Simulation summary

Experimentally, CaSnO3 (Pm-3m) has a volume of 10.97 Å³/atom (diffraction).
Q: What does r2SCAN meta-GGA give for CaSnO3 (Cmcm)?
A: The volume per atom is 12.2 Å3/atom.

Q: What does DFT (PBEsol) give for Li₃AgH₄S₄ (No. 3)?
A: The directionally averaged hole effective mass (harmonic mean) is 0.935 m₀, the Hill-averaged shear modulus G_H is 4.94 GPa, the modulus of elasticity (Hill average) is 13.88 GPa, the highest phonon frequency at q = 0 for the cell used in the calculation is 2542 1/cm, the ν_H is 0.406 and the aggregate compressional wave velocity V_P is 3.659 km/s.

Task: estimate the DFT (PBEsol) result for Ti₆ZnSn (No. 123) (2 + 2 superlattice).
Answer: mean density of states in a window of roughly ±0.4 eV centred on E_F 1.286 states/eV per atom

Q: What does r2SCAN meta-GGA give for CdHgZn₄Se₂Te₄ (No. 21) (1 + 1 superlattice)?
A: The volume per atom is 25.9 Å3/atom.

Task: estimate the r2SCAN-L result for CoNiSi (No. 62) (remark: doubtful: it includes the strain energy of another functional's geometry).
Answer: enthalpy of formation -0.38 eV atom⁻¹

Q: What does TASK give for SrLiIn₂Sn (No. 107)?
A: The mean density of states in a window of roughly ±0.4 eV centred on E_F is 0.143 states/eV per atom.

Q: What does PBEsol+SOC give for Co₄LiGaGe₂ (No. 129) (2 + 2 superlattice)?
A: The magnetization M is 0.05 μB per atom.

Task: estimate the PET-OMat-S (machine-learned potential) result for V₆GaNi (No. 115) (2 + 2 superlattice).
Answer: enthalpy of formation -0.17 eV atom⁻¹

Q: What does r2SCAN meta-GGA give for Ta₂RhAuCo₂Cd₂ (No. 115) (1 + 1 superlattice)?
A: The mean density of states in a window of roughly ±0.4 eV centred on E_F is 0.552 states/eV per atom, the DOS spin polarization near E_F is 15.20 % and the largest single-site spin moment (m_max) is 1.654 μ_B.

Task: estimate the optB86b-vdW result for Ba2Mg4CoPt (C2/m) (2 + 2 superlattice).
Answer: mean density of states in a window of roughly ±0.4 eV centred on E_F 0.783 states/eV per atom, DOS spin polarization near E_F -8.56 % and largest single-site spin moment (m_max) 0.227 μ_B

Task: estimate the DFT (PBEsol) result for Hf₂Fe₂Ir₂AlGa (No. 115) (1 + 1 superlattice).
Answer: enthalpy of formation -0.70 eV atom⁻¹

Q: What does DFT-LDA give for Li₂Se₂AsPS₂ (No. 6) (3 + 3 superlattice)?
A: The refractive index at 193 nm is 2.214 and the extinction coefficient k at 193 nm is 2.068.

Task: estimate the PET-OMat-S (machine-learned potential) result for Hf₄Ni (No. 139).
Answer: volume per atom 19.7 Å3/atom

Q: What does DFT (PBEsol) give for NdPt2Ge2 (I4/mmm)?
A: The calculated band gap is 0.00 eV.

Q: What does LAK give for Sr2Mg4CuAu (Amm2) (1 + 1 superlattice) (remark: doubtful: it includes the strain energy of another functional's geometry)?
A: The enthalpy of formation is -0.28 eV atom⁻¹.

Q: What does DFT (PBEsol) give for PdTeS (No. 19)?
A: The volume per atom is 21.9 Å3/atom.